First-principles data

Calculations on 2H delafossite cuprous aluminate with PW91 yield a calculated smallest direct gap of 2.546 eV.
With DFT (LDA), we obtain for LaBiFe<sub>2</sub>O<sub>6</sub> (space group R3) (-1% isotropic strain within the (0001) plane) a calculated band gap of 0.9 eV. In experiments on unstrained LaBiFe2O6 (orthorhombic perovskite, Pnma), the band gap is 2.17 eV (ceramic, UV-Vis-NIR diffuse reflectance).
Calculations on GeSi15 (space group P3m1) (+3.6% shear strain between [0001] and [11-20]) with HSE06@PBE yield a calculated smallest direct gap of 1.511 eV.
With DFT-PBEsol, we obtain for FePtNi (space group P3m1) (with the lattice vectors of FeCoNi) a mean distance to the nearest neighbour of 2.380 Å and a mean distance from the Pt site to its 12 nearest neighbours of 2.506 Å.
With DFT-PBEsol, we obtain for Ta<sub>2</sub>Nb<sub>2</sub>VN<sub>5</sub> (space group C2/m) a density of states within about 0.2 eV of the Fermi level of 0.465 states/eV per atom.
With DFT-PBE, we obtain for Hf2Au (space group I4/mmm) (+3% biaxial strain in the (001) plane) a strain normal to the (001) plane of -3.871 %.
With DFT (LDA), we obtain for GaAlBAs<sub>3</sub> (space group P3m1) a lowest optical phonon at the zone centre (negative if imaginary) of 58.51 cm⁻¹.
Calculations on a sheet of ordered GaSe<sub>0.5</sub>S<sub>0.5</sub> (-1% uniaxial strain along the shortest lattice vector) with DFT-HSE06 (remark: doubtful) yield an ionization potential of 6.5 eV.